Q: What does r²SCAN give for Li4IClBr2 (I-4, No. 82)?
A: The average high-frequency dielectric constant is 2.727, the directionally averaged long-wavelength refractive index is 1.651 and the extraordinary minus ordinary refractive index is 0.000.

Task: estimate the rev-vdW-DF2 result for P2Se3 (P-3m1).
Answer: elastic constant C33 47.22 GPa, elastic constant C44 8.66 GPa and Poisson's ratio (Voigt–Reuss–Hill average) 0.277

Task: estimate the r²SCAN result for HgMg3S2SeTe (Cm, No. 8).
Answer: D_calc 4.200 g/cm³, average nearest-neighbor distance 2.531 Å, cell parameter a 15.55 Å, lattice constant b 4.272 Å, c lattice constant 7.302 Å and conventional-cell β 117.5 degrees

Task: estimate the vdW-DF-cx result for GaZnAu2La (I-4m2, No. 119) (in the SrAu2ZnGa lattice).
Answer: calculated band-gap energy 0.00 eV

Q: What does r²SCAN give for Al2S3 (R-3, No. 148) (remark: without LO-TO splitting)?
A: The highest phonon wavenumber at q = 0 (without LO–TO splitting) is 456 1/cm.

Task: estimate the PBEsol result for Zn5Ni4Ag (P4/mmm, No. 123).
Answer: frequency of the lowest Γ-point optical mode (negative values denote imaginary frequencies) 58.91 1/cm, phonon-limited in-plane resistivity ρab at 300 K 5.912 μΩ·cm, phonon-limited resistivity along the c axis at 300 K 3.883 μΩ·cm, electron-phonon coupling constant λ 0.169 and electron mean free path (EMFP) at 300 K 22.59 nm

Q: What does SCAN give for Mo2ZrHf (Fm-3m, No. 225) (in the HfTaMo2 lattice) (remark: doubtful: the average over energy may be far from the value at the Fermi level itself, and can even change the other way)?
A: The average DOS within approximately ±0.2 eV of the Fermi level is 1.479 states/eV per atom.

Q: What does HSE06 give for Sr6SbAs2Br3 (C2/m, No. 12) (remark: doubtful: it includes the strain energy of another functional's geometry)?
A: The alloy formation enthalpy from the R-3m parent compounds Sr2SbBr and Sr2AsBr is 3.538 meV atom⁻¹.

Q: What does r²SCAN+D3(BJ) give for La2AlSi2 (Immm)?
A: The cell volume per atom is 23.2 Å3/atom.

Task: estimate the PBEsol result for zincblende MgS.
Answer: static εr 6.7
As measured, MgS (rock salt, Fm-3m) has a static permittivity of 11.

Q: What does r²SCAN give for CaSrRa2Br8 (C2/m, No. 12) (+3% [010] uniaxial strain, lateral dimensions fixed) (remark: without LO-TO splitting)?
A: The highest phonon wavenumber at q = 0 (without LO–TO splitting) is 151 1/cm.

Task: estimate the PBEsol result for 4H-ZnS (P63mc) (at 2.5 GPa).
Answer: cell volume per atom 18.6 Å3/atom
Experiment gives ZnS (4-layer polytype, P63mc) at ambient pressure a volume of 19.81 Å³/atom (diffraction).

Q: What does r²SCAN+rVV10 give for In3Ni2 (P-3m1, No. 164) (uniaxial strain ∥ [11-20]: +1.6%)?
A: The cell volume per atom is 17.5 Å3/atom.
Experiment gives unstrained In3Ni2 (P-3m1) a volume of 17.65 Å³/atom (diffraction).

Q: What does r²SCAN give for BaPdZn2 (R-3m)?
A: The frequency of the lowest Γ-point optical mode (negative values denote imaginary frequencies) is 52.22 1/cm.

Task: estimate the optB88-vdW result for Cd2LaCa (Fm-3m, No. 225).
Answer: average DOS within approximately ±0.2 eV of the Fermi level 0.727 states/eV per atom and mean Fermi speed 4.620 10⁵ m/s

Q: What does rVV10 give for Sn4SSe7 (P3m1, No. 156)?
A: The cell volume per atom is 26.6 Å3/atom.